{"compound": "Sc2PI3", "space_group": "P4/mmm, No. 123", "method": "MACE-MPA-0 (machine-learned potential)", "cell volume per atom [Å^3/atom]": 30.4}
{"compound": "HgGeSe2", "space_group": "Pmn2_1, No. 31", "system": "-1.2% biaxial strain parallel to (001)", "method": "DFT-PBE", "remark": "doubtful: it relaxed to a cell whose proportions differ from the given one's by over 8%", "strain energy [meV per atom]": 1.247, "mean in-plane stress σ∥ (positive = tensile) [GPa]": -0.515}
{"compound": "CaFCl", "space_group": "F-43m", "method": "revTPSS", "computed smallest valence-to-conduction band gap at the same k-point [eV]": 6.547}
{"compound": "Ga3InN4", "space_group": "P3m1, No. 156", "method": "RPBE", "remark": "doubtful: it includes the strain energy of another functional's geometry", "ΔHf [eV/atom]": -0.25}
{"compound": "NbFeSe4", "space_group": "P2/m, No. 10", "method": "DFT-PBEsol", "net magnetization [μ_B/atom]": 0.00}
{"compound": "NbTa5Sb2", "space_group": "P-4m2, No. 115", "system": "+2% biaxial strain parallel to (001)", "method": "DFT-PBE", "D(E) averaged from about 0.2 eV below to about 0.2 eV above EF [states/eV per atom]": 0.421, "strain energy [meV per atom]": 17.29, "mean in-plane stress σ∥ (positive = tensile) [GPa]": 7.258}
{"compound": "GaP", "space_group": "P-6m2, No. 187", "method": "DFT-PBEsol", "D(E) averaged from about 0.2 eV below to about 0.2 eV above EF [states/eV per atom]": 0.382, "⟨vF⟩ [10⁵ m/s]": 10.73, "relative energy vs. the wurtzite polymorph [meV per atom]": 438.8}
{"compound": "TaPF", "space_group": "P3m1, No. 156", "system": "+2% [1-100] uniaxial strain", "method": "PBE+D3(BJ)", "a [Å]": 3.284, "unit cell dimension c [Å]": 5.400, "crystal density [g/cm^3]": 7.694, "average nearest-neighbour interatomic distance [Å]": 2.328, "minimum first-shell coordination distance d_min of P [Å]": 2.435, "maximum first-shell bond length around phosphorus [Å]": 2.437}
{"compound": "GaInSc2S6", "space_group": "R3, No. 146", "method": "DFT-PBE", "remark": "doubtful", "harmonic mean of the directional hole effective masses [mₑ]": 0.820}
{"compound": "Ga4As3Sb", "space_group": "Cm", "method": "PET-OMAD-S (machine-learned potential)", "ΔHf [eV/atom]": -0.25}
{"compound": "ZrSiN2O", "space_group": "Cc, No. 9", "method": "SevenNet-0+D3(BJ) (machine-learned potential)", "lowest Γ-point phonon frequency excluding acoustic modes (imaginary reported as negative) [cm⁻¹]": 109.5}
{"compound": "Mo4SSe7", "space_group": "P3m1, No. 156", "system": "-1.5% biaxial strain parallel to (0001)", "method": "GFN1-xTB (tight binding)", "remark": "doubtful: it relaxed to a cell whose proportions differ from the given one's by over 8%", "computed smallest valence-to-conduction band gap at the same k-point [eV]": 0.819}
{"compound": "Al2NiTa", "space_group": "I-4m2, No. 119", "method": "MACE-MPA-0 (machine-learned potential)", "Voigt–Reuss–Hill shear modulus [GPa]": 48.90, "VRH Young's modulus [GPa]": 132.8, "C11 [GPa]": 204.7, "C12 [GPa]": 182.2, "C13 [GPa]": 115.7, "C33 [GPa]": 189.5}
{"compound": "VPbS3", "space_group": "P6_3/mmc, No. 194", "method": "r2SCAN+rVV10", "D(E) averaged from about 0.2 eV below to about 0.2 eV above EF [states/eV per atom]": 0.689, "spin polarisation in the vicinity of the Fermi level [%]": 81.03, "maximum local spin moment [Bohr magnetons]": 0.863}
{"compound": "InGaCdO4", "space_group": "R3m", "system": "+2.25% shear strain between [1-100] and [11-20]", "method": "PBE+D3(BJ)", "harmonic mean of the directional hole effective masses [mₑ]": 0.911, "strain energy [meV per atom]": 0.812, "τ [GPa]": 0.880}
{"compound": "ZrSi2N4", "space_group": "I-42d, No. 122", "method": "DFT-PBE", "crystal density [g/cm^3]": 4.505, "average nearest-neighbour interatomic distance [Å]": 1.799, "a [Å]": 7.150, "unit cell dimension c [Å]": 5.866, "average nearest-neighbor distance at the 4-coordinate Zr site [Å]": 2.135}
{"compound": "NiLiNaF4", "space_group": "P4_122, No. 91", "method": "DFT (r2SCAN)", "maximum local spin moment [Bohr magnetons]": 1.760}
{"compound": "TiZr2HfN4", "space_group": "F222, No. 22", "method": "optB88-vdW", "D(E) averaged from about 0.4 eV below to about 0.4 eV above EF [states/eV per atom]": 0.374}
{"compound": "rock-salt CsCl", "space_group": "Fm-3m, No. 225", "system": "-1% [110] uniaxial strain", "expt.": "unstrained CsCl (Fm-3m): volume = 43.24 Å³/atom (diffraction)", "method": "DFT-PBEsol", "cell volume per atom [Å^3/atom]": 40.8}
{"compound": "In5Ag9", "space_group": "P3m1, No. 156", "method": "vdW-DF-C09", "cell volume per atom [Å^3/atom]": 19.9}
{"compound": "SiO2", "space_group": "C2/c, No. 15", "expt.": "SiO2 (rutile (stishovite), P42/mnm): highest zone-centre phonon = 967 cm⁻¹ (Raman scattering)", "method": "DFT-PBE", "remark": "without LO-TO splitting", "highest optical phonon frequency at Γ [cm⁻¹]": 1219}
{"compound": "ZnCdSSe", "space_group": "P3m1, No. 156", "system": "+3.6% [0001] uniaxial strain", "method": "LAK", "harmonic mean of the directional hole effective masses [mₑ]": 0.424}
{"compound": "SnFeAgO4", "space_group": "Pmc2_1, No. 26", "method": "PBE+U", "maximum local spin moment [Bohr magnetons]": 4.300}
{"compound": "tetragonal ZrOS", "system": "(110) plane strained biaxially by -3.6%, remaining dimensions unchanged", "method": "DFT (LDA)", "harmonic mean of the directional hole effective masses [mₑ]": 0.460}
{"compound": "GaAlO3", "space_group": "R3c, No. 161", "system": "+2.4% biaxial strain parallel to (0001)", "method": "DFT (LDA)", "total (electronic + ionic) dielectric constant": 13.1}
{"compound": "Zn4Cd4STe7", "space_group": "Cm, No. 8", "system": "+2% biaxial strain parallel to (100)", "method": "DFT-PBE", "cell volume per atom [Å^3/atom]": 32.0}
{"compound": "SnZn4S6", "space_group": "Cc, No. 9", "method": "MACE-MPA-0 (machine-learned potential)", "Voigt–Reuss–Hill shear modulus [GPa]": 23.12, "VRH Young's modulus [GPa]": 58.13}
{"compound": "NbKO3", "space_group": "Pm-3m, No. 221", "system": "-2.25% biaxial strain parallel to (110)", "method": "GW (G0W0@PBE)", "computed energy band gap [eV]": 2.29}
{"compound": "AuCu3-type In3Sc", "space_group": "Pm-3m, No. 221", "method": "vdW-DF-C09", "computed energy band gap [eV]": 0.00}
{"compound": "ReMoS2Se2", "space_group": "P3m1, No. 156", "method": "rev-vdW-DF2", "D(E) averaged from about 0.2 eV below to about 0.2 eV above EF [states/eV per atom]": 0.489}
{"compound": "Sc5InN6", "space_group": "P-3m1, No. 164", "method": "DFT-PBE", "harmonic mean of the directional hole effective masses [mₑ]": 0.387}
{"compound": "L10 FeNi", "system": "-4.5% biaxial strain parallel to (001)", "expt.": "unstrained FeNi (P4/mmm): volume = 11.49 Å³/atom (diffraction)", "method": "PET-OMat-S (machine-learned potential)", "cell volume per atom [Å^3/atom]": 10.3}